crystal, symmetry, system, lab value, theory, V/N [Å³ per atom]
ScAl5N6, P-4m2, +0.8% (110) biaxial strain, -, r2SCAN, 11.1
Sr2Mg2HfScPt4, C222, -, -, PBEsol, 22.0
CuHg2TlTe4, Cm, -, -, mBEEF, 32.8
MgMoO4, Cmcm, -, "MgMoO4 (C2/m): volume 13.23 Å³/atom (293 K, diffraction)", optPBE-vdW, 13.4
LiHgBr3, C2/m, +1% (001) biaxial strain, -, r²SCAN+D3(BJ), 29.3
Ba3HfZrTiO9, P3m1, +2% (0001) biaxial strain, -, PBEsol, 14.2
Ni3Co2Cu, P-3m1, -, -, PBEsol, 10.6
Ag, R-3m, -, Ag (Fm-3m): volume 17.06 Å³/atom (diffraction), PBEsol, 16.7
Ti2GaAl3, Cmmm, -, -, PET-OMat-S (machine-learned potential), 15.9
RbIBr, C2/m, -, -, PBEsol, 44.0
YSn, Cmcm, -, -, mBEEF, 27.3
TaTiSi2As2, P4mm, -, -, MS-PBEl, 15.8